crystal; space group; system; observed; method; average volume per atom [A^3/atom]
Cu4In4Se7S; No. 44; ε_[010] = -1.2%, uniaxial; -; SG4; 24
cubic perovskite barium metaplumbate; -; -; BaPbO3 (C2/m): volume = 15.47 Å³/atom (diffraction); MACE-MPA-0 (machine-learned potential); 16
cerium fluorosulfide (CeSF); No. 129; -; volume = 18.45 Å³/atom (diffraction); DFT (r2SCAN); 18
BeCd5Se6; No. 156; -; -; DFT-PBEsol; 26
Mo12IrRh3; No. 202; -; -; DFT-PBEsol; 15
AgRhSe2; No. 166; -; -; DFT (r2SCAN); 19
Ga2AlAs3; No. 21; -; -; GAM; 25
CuZn7; R-3m; -; -; DFT-PBEsol; 14